DFT-PBEsol predicts that Nb<sub>2</sub>TaC<sub>3</sub> (P-3m1) has a lowest optical phonon at the zone centre (negative if imaginary) of 124.7 cm⁻¹, a resistivity from phonons at 300 K (in the basal plane) of 19.08 μΩ cm, a resistivity from phonons at 300 K (along c) of 19.25 μΩ cm, an electron-phonon coupling constant λ of 0.767 and an electrons' mean free path at 300 K of 4.234 nm. In experiments on unstrained NbGa3 (I4/mmm), the volume is 15.65 Å³/atom (293 K, diffraction). PET-OMat-S (machine-learned potential) predicts that TiAl3-type NbGa<sub>3</sub> (under biaxial strain of +1.5% in the (001) plane) has a volume of 17 Å³ per atom. BLYP gives B2 CoAl (Pm-3m) (+0.75% uniaxial strain along [110]) a volume of 12 Å³ per atom. Measurements on unstrained BaAu2 (P6/mmm) find a volume of 27.44 Å³/atom (diffraction). DFT (r2SCAN) gives BaAu<sub>2</sub> (P6/mmm) (under biaxial strain of +1% in the (10-10) plane) a volume of 29 Å³ per atom.